Simulation summary

| Compound | Symmetry | Case | measured | Method | Remark | ω_max(Γ) [cm^-1] |
|---|---|---|---|---|---|---|
| PdCoNi6 | R-3m, no. 166 | - | - | PET-OMat-S (machine-learned potential) | without LO-TO splitting | 253 |
| cubic CaTiO3 | Pm-3m | - | - | PET-OMat-S (machine-learned potential) | without LO-TO splitting | 559 |
| Ca2SnO4 | Pbam, no. 55 | -1.5% uniaxial strain parallel to [001] | - | DFT (PBE) | without LO-TO splitting | 583 |
| Co3PdSi4 | R3 | - | - | GFN1-xTB (tight binding) | without LO-TO splitting | 380 |
| CrMoO6 | P4mm, no. 99 | - | - | PW91 | doubtful: it relaxed to a cell whose proportions differ from the given one's by over 8%; without LO-TO splitting | 1037 |
| SnO | - | sheet, +1.2% uniaxial strain along a shortest lattice vector | - | DFT (PBE) | without LO-TO splitting | 508 |
| La2Co2GaAs | Imm2 | - | - | SevenNet-0 (machine-learned potential) | doubtful: it relaxed to a cell whose proportions differ from the given one's by over 8%; without LO-TO splitting | 235 |
| Li2AuGe | F-43m, no. 216 | - | - | DFT (PBEsol) | without LO-TO splitting | 387 |
| CoNiAl3 | R3m, no. 160 | - | - | EAM (force field) | without LO-TO splitting | 356 |
| Co2PtNi | Cmmm, no. 65 | - | - | MACE-MPA-0 (machine-learned potential) | without LO-TO splitting | 250 |
| NbNiAl2 | I-4m2, no. 119 | +3% equibiaxial strain in (001) | - | DFT (LDA) | without LO-TO splitting | 376 |
| NiH | P42/mmc, no. 131 | - | - | DFT (PBEsol) | without LO-TO splitting | 1587 |
| InSc5N6 | P-3m1, no. 164 | - | - | MACE-MPA-0 (machine-learned potential) | without LO-TO splitting | 616 |
| rock-salt TiN | - | +4.5% [001]/[110] shear strain | - | DFT (r2SCAN) | without LO-TO splitting | 531 |
| Y2BiO2 | I4/mmm, no. 139 | +0.75% equibiaxial strain in (001) | - | DFT (LDA) | without LO-TO splitting | 550 |
| CdHgSTe | R3m, no. 160 | P = 1.5 GPa | - | DFT (PBEsol) | without LO-TO splitting | 267 |
| Al8BGe5 | R-3m, no. 166 | - | - | PET-OMat-S (machine-learned potential) | without LO-TO splitting | 345 |
| Li2Ag4S3 | P-3m1, no. 164 | - | - | DFT (LDA) | without LO-TO splitting | 363 |
| alpha-GeTe | R3m, no. 160 | -1% equibiaxial strain in (11-20) | unstrained GeTe (rhombohedral ferroelectric, R3m): highest zone-centre phonon 127 cm⁻¹ (Raman scattering) | DFT (PBEsol) | without LO-TO splitting | 119 |
| OsAl2 | I4/mmm | +1.6% biaxial strain in the (001) plane, other dimensions held | - | DFT (r2SCAN) | without LO-TO splitting | 460 |
| PbCaZrTiO6 | F-43m | - | - | MACE-MPA-0 (machine-learned potential) | without LO-TO splitting | 822 |
| Ga2TeSe | P-6m2, no. 187 | P = 1 GPa | - | PBE+D3(BJ) | without LO-TO splitting | 297 |
| HfGeN2 | C2/m, no. 12 | - | - | PET-OMat-S (machine-learned potential) | without LO-TO splitting | 635 |
| Ti3Co3Ge2Si | P-62m, no. 189 | - | - | MACE-MPA-0 (machine-learned potential) | without LO-TO splitting | 401 |
| D022 TiAl3 | - | -1.6% uniaxial strain parallel to [110] | - | EAM (force field) | doubtful: it relaxed to a cell whose proportions differ from the given one's by over 8%; without LO-TO splitting | 289 |
| 4H-GeC | - | +2% equibiaxial strain in (0001) | - | DFT (LDA) | without LO-TO splitting | 780 |
| LiGa2 | P6/mmm, no. 191 | - | - | DFT (PBEsol) | without LO-TO splitting | 264 |
| hexagonal MoTe2 | - | P = 1.5 GPa | MoTe2 (P63/mmc) at ambient pressure: highest zone-centre phonon 290 cm⁻¹ (micro-Raman) | DFT (LDA) | without LO-TO splitting | 295 |
| NbFeSb half-Heusler | - | - | - | DFT (r2SCAN) | without LO-TO splitting | 266 |
| PbGeCS | P3m1, no. 156 | - | - | PBE+D3 | without LO-TO splitting | 651 |
| Nb2C | P-3m1 | -1% biaxial strain in the (0001) plane | - | DFT (r2SCAN) | without LO-TO splitting | 628 |
| Pb2ZrTiO6 | Fm-3m, no. 225 | - | - | DFT (PBEsol) | without LO-TO splitting | 820 |